First-principles data

crystal, space group, system, functional, remark, result, measured
SiS₂, P4₂/nmc, -, HSE06+D3(BJ), -, calculated smallest direct gap 2.925 eV, -
CaAsP₂, P1̄, -, B1WC, -, calculated smallest direct gap 1.614 eV, -
InSe, C2/m, -, rVV10, doubtful: it relaxed to a cell whose proportions differ from the given one's by over 8%, calculated smallest direct gap 0.952 eV, InSe (layered): smallest direct gap = 1.42 eV (optical)
ZrTiO4, Pmmm, -1.2% uniaxial strain along [010], GGA-PBEsol, -, calculated smallest direct gap 1.917 eV, "unstrained ZrTiO4 (alloy, Pbcn): band gap = 3.65 eV (diffuse reflectance at room temperature)"
Rb₂PtC₆N₆, P3̄1m, -, HSE, -, calculated smallest direct gap 7.314 eV; hole mass (harmonic mean over directions) 4.581 m_e, -
Ba2ZnS3, Pnma, +1.6% biaxial strain in the (001) plane, evGW@r²SCAN, -, calculated smallest direct gap 3.551 eV, "unstrained Ba2ZnS3 (Pnma): band gap = 3.18 eV (powder, optical absorption spectrum)"
ordered BeZnS₀.₅Te₁.₅, Pmm2, P = 0.5 GPa, B1WC, -, calculated smallest direct gap 2.363 eV; median energy of the optical transitions 5.957 eV, -
CsAgS₃, C2/c, ε_biax = +2% in the (001) plane, HSE, -, "calculated smallest direct gap 2.796 eV; hole mass (harmonic mean over directions) 4.774 m_e; energy relative to the unstrained cell 0.703 meV/atom; mean in-plane stress, positive in tension 0.235 GPa", -